Calculated properties

HSE predicts that AcRhH6 (R-3m) (-1% biaxial strain in the (0001) plane) has a cell length a of 4.740 angstrom, a lattice parameter c of 12.17 angstrom, a density ρ of 7.067 g/cm^3, a mean NN distance of 1.762 angstrom, a minimum distance from Rh to its nearest neighbors of 1.639 angstrom and a longest center-to-vertex distance in the Rh coordination polyhedron of 1.639 angstrom.
r²SCAN predicts that NbMo (Imma) has a cell length a of 3.217 angstrom, a b of 4.517 angstrom, a lattice parameter c of 9.203 angstrom, a density ρ of 9.379 g/cm^3 and a mean NN distance of 2.755 angstrom.
r²SCAN predicts that CsNaMoCl6 (P312) (+2.4% biaxial strain in the (0001) plane) has a cell length a of 6.994 angstrom, a lattice parameter c of 7.418 angstrom, a density ρ of 2.455 g/cm^3, a mean NN distance of 2.567 angstrom, a minimum distance from Na to its nearest neighbors of 2.839 angstrom and a longest center-to-vertex distance in the Na coordination polyhedron of 2.839 angstrom.
GGA-PBEsol gives CeCuGe (P6₃/mmc) a cell length a of 4.200 angstrom, a density ρ of 7.789 g/cm^3, a mean NN distance of 2.649 angstrom, a minimum distance from Ce to its nearest neighbors of 3.098 angstrom and a longest center-to-vertex distance in the Ce coordination polyhedron of 3.098 angstrom. Experiment gives it a = 4.302, c = 7.919 Å (diffraction).
r²SCAN gives Sr₂HgO₂Cl₂ (C2/m) (-0.5% isotropic strain within the (001) plane) (remark: doubtful: two programs disagree under PBEsol) a cell length a of 11.86 angstrom, a minimum distance from Hg to its nearest neighbors of 1.985 angstrom and a longest center-to-vertex distance in the Hg coordination polyhedron of 1.985 angstrom.
GGA-PBEsol predicts that Sr₆Ag₃AlSn₂ (C2) has a cell length a of 10.62 angstrom, a b of 12.10 angstrom, a lattice parameter c of 6.501 angstrom, a density ρ of 4.842 g/cm^3, a mean NN distance of 3.044 angstrom and a β (conventional cell) of 113.9 °.
HSE predicts that Cs₂SnSb₂ (Ibam) has a cell length a of 8.161 angstrom, a b of 15.64 angstrom, a lattice parameter c of 7.535 angstrom, a density ρ of 4.338 g/cm^3, a mean NN distance of 3.286 angstrom and a Sn–neighbour distance averaged over the 4 closest atoms of 2.843 angstrom.
r²SCAN predicts that cotunnite-type CaH₂ has a cell length a of 5.895 angstrom, a b of 3.559 angstrom, a lattice parameter c of 6.772 angstrom, a density ρ of 1.968 g/cm^3, a mean NN distance of 2.290 angstrom and a minimum distance from Ca to any other atom of 2.241 angstrom. Experimentally, it has a = 5.945, b = 3.592, c = 6.805 Å (powder X-ray diffraction, on the paper's own axes) and a density of 1.9 g/cm³ (298 K).
r²SCAN predicts that Rb2TlInO4 (P2/m) (+1% biaxial strain in the (010) plane) has a cell length a of 5.981 angstrom, a b of 3.384 angstrom, a lattice parameter c of 6.765 angstrom, a density ρ of 7.030 g/cm^3, a mean NN distance of 2.410 angstrom and a minimum distance from In to its nearest neighbors of 2.245 angstrom.
HSE predicts that NaLiSrBr₄ (Cm) has a cell length a of 15.30 angstrom, a b of 4.549 angstrom, a lattice parameter c of 6.946 angstrom, a density ρ of 3.187 g/cm^3, a mean NN distance of 2.712 angstrom and a β (conventional cell) of 109.6 °.
HSE gives Ba₂ScO₃F (P4/nmm) (uniaxial strain ∥ [001]: -2.4%) a cell length a of 4.160 angstrom, a lattice parameter c of 13.37 angstrom, a density ρ of 5.548 g/cm^3, a mean NN distance of 2.262 angstrom, a minimum distance from O to its nearest neighbors of 1.977 angstrom and a longest center-to-vertex distance in the O coordination polyhedron of 2.098 angstrom.
GGA-PBEsol predicts that GdCuO₂ (P6₃/mmc) (at a pressure of 4.5 GPa) has a cell length a of 3.537 angstrom, a lattice parameter c of 11.19 angstrom, a density ρ of 6.926 g/cm^3, a mean NN distance of 1.906 angstrom, a minimum distance from Cu to its nearest neighbors of 1.780 angstrom and a longest center-to-vertex distance in the Cu coordination polyhedron of 1.780 angstrom.
r²SCAN predicts that AgHg₂InTe₄ (I4̄2m) has a cell length a of 6.545 angstrom, a lattice parameter c of 12.99 angstrom, a density ρ of 6.769 g/cm^3 and a mean NN distance of 2.809 angstrom.
r²SCAN predicts that tetragonal BaO₂ (I4/mmm) has a cell length a of 3.810 angstrom, a density ρ of 5.648 g/cm^3 and a Ba–neighbour distance averaged over the 10 closest atoms of 2.773 angstrom. As measured, it has a = 5.384 Å (CaC2 type, larger face-centred tetragonal cell) and a density of 5.43 g/cm³ (tetragonal).
HSE gives K2BaSnI6 (R3) (+1.6% uniaxial strain along [11-20]) a cell length a of 8.717 angstrom, a lattice parameter c of 22.45 angstrom, a density ρ of 3.655 g/cm^3, a mean NN distance of 3.293 angstrom, a minimum distance from Ba to its nearest neighbors of 3.427 angstrom and a longest center-to-vertex distance in the Ba coordination polyhedron of 3.476 angstrom.
r²SCAN gives CeFeGe₃ (I4mm) (at a pressure of 7.5 GPa) a cell length a of 4.179 angstrom, a lattice parameter c of 9.680 angstrom, a density ρ of 8.131 g/cm^3, a mean NN distance of 2.396 angstrom, a minimum distance from Fe to its nearest neighbors of 2.206 angstrom and a longest center-to-vertex distance in the Fe coordination polyhedron of 2.278 angstrom. As measured, CeFeGe3 (BaNiSn3 type, I4mm) at ambient pressure has a = 4.332 Å.